Computed values

## monoclinic Au3Hf2NaO6 (space group C2/m)
r2SCAN results
bulk elastic modulus: 112 GPa

## orthorhombic Ge3Zr2 (space group Pmmn)
r2SCAN results
magnetic moment: 0.0 μ_B/atom

## CdSnSbP (space group Cc)
r2SCAN+rVV10 results
formation enthalpy: -0.1 eV atom⁻¹

## rhombohedral BBe4NO4 (space group R3m), chlorine at the oxygen position
the study of a defect in HSE06 (with r2SCAN's lattice and size correction) results
chlorine donor binding energy below the conduction band edge with the HSE06 hybrid functional: 1.11 eV
HSE06 defect acceptor level above the VBM: 5.92 eV
HSE06 trap depth of the deepest defect level, relative to the nearest band edge: 1.11 eV

## tetragonal As4Nb12O (space group I-42m), spin polarisation off
r2SCAN results
density: 8.43 g/cm^3
energy of cohesion: 5.89 eV atom⁻¹
Fermi-level density of states: 0.341 per eV per atom

## calcite-type AlBO3 (space group R-3c), neutral O vacancy
r2SCAN results
change in total cell magnetization due to one vacancy: 0.00 μ_B

## CsSc3Ir2Sn (space group I4/mmm)
r2SCAN results
V/N: 31 A^3/atom

## cubic K3O3Sb (space group P213)
r2SCAN+rVV10 results
V/N: 20 A^3/atom
experiment: volume 20.81 Å³/atom (293 K, diffraction)

## tetragonal BeMoO4 (space group I-4)
r2SCANh results
theoretical lowest direct bandgap: 5.55 eV
density: 2.46 g/cm^3
energy relative to the most stable decomposition products: 9 meV atom⁻¹

## orthorhombic Ge24O72PbSi11 (space group P222)
r2SCAN results
magnetic moment: 0.0 μ_B/atom

## trigonal CeCs3O8P2 (space group P-3m1)
r2SCAN+U results
remark: the magnetic order is undecided
maximum atomic magnetic moment μ_max: 0.94 μ_B
saturation magnetization: 0.04 T
energetic preference for ferromagnetism over the lowest-lying alternative ordering: 0.0 meV per magnetic atom

## monoclinic Al8As7BiS8Zn8 (space group Cm)
r2SCANh results
theoretical energy gap including spin-orbit interaction: 1.22 eV
density: 4.13 g/cm^3
energy relative to the most stable decomposition products: 30 meV atom⁻¹

## hexagonal CsNb3O6 (space group P-62m)
r2SCAN results
theoretical band gap E_g: 0.3 eV

## Ba2Pt4CuSb3 (space group P-4m2)
r2SCAN results
V/N: 23 A^3/atom

## monoclinic Be2CN4Si (space group Pc)
HSE06 results
theoretical lowest direct bandgap: 6.16 eV
density: 3.30 g/cm^3
energy relative to the most stable decomposition products: 111 meV atom⁻¹

## cubic antiperovskite Ba3BiN (110)
r2SCAN results
IP: 1.6 eV